Simulation summary

rigid-ion Morse (force field) run on GeO₆Si₂ [C222] finished: volume = 14.9 Å³ per atom
MACE-MPA-0 (machine-learned potential) run on In₂MnSnTe₄ [I4̄2m], +0.8% (001) biaxial strain finished: volume = 33.2 Å³ per atom
DFT (PBE) run on TiCrC2 [P4/mmm] finished: volume = 9.4 Å³ per atom
DFT-LDA run on N₆Ta₃Ti₂W [P3], -1.2% (0001) biaxial strain finished: volume = 10.4 Å³ per atom
PET-OMAD-S (machine-learned potential) run on ZrHfO4 [P-4m2], at 12 GPa finished: volume = 10.4 Å³ per atom
GFN1-xTB (tight binding) run on wurtzite AlAs [P6₃mc] finished: volume = 21.7 Å³ per atom; vs experiment: AlAs (F-43m): volume = 22.67 Å³/atom (diffraction)
DFT (PBEsol) run on InGaO3 [C2/m] finished: volume = 11.6 Å³ per atom; vs experiment: InGaO3 (P63/mmc): volume = 11.42 Å³/atom (diffraction)
MACE-MPA-0 (machine-learned potential) run on ZnGeO3 [C2/c] finished: volume = 12.5 Å³ per atom
DFT (PBE) run on layered LiNbO₂, +0.5% (0001) biaxial strain finished: volume = 9.8 Å³ per atom; vs experiment: unstrained LiNbO2 (P63/mmc): volume = 9.66 Å³/atom (diffraction)
r²SCAN+rVV10 run on C15 CaPd₂ finished: volume = 18.7 Å³ per atom
PBE+D3 run on wurtzite TeZn [P6₃mc] finished: volume = 28.3 Å³ per atom; vs experiment: volume = 27.59 Å³/atom (diffraction)
DFT-LDA run on Ba₃BiCa₃InO₂ [P4̄m2] finished: volume = 25.9 Å³ per atom
PET-OMat-S (machine-learned potential) run on AsGa₃In₄P₆ [R3m] finished: volume = 24.5 Å³ per atom
DFT (PBE) run on Ho₅Ni₂Sb [I4/mcm] finished: volume = 23.9 Å³ per atom; vs experiment: volume = 23.85 Å³/atom (diffraction)
MACE-MPA-0 (machine-learned potential) run on HfN₅Nb₂Ti₂ [R3m], under uniaxial strain of -2% in the [0001] direction finished: volume = 10.5 Å³ per atom
DFT (PBEsol) run on HfZr2C2N [P3m1] finished: volume = 12.3 Å³ per atom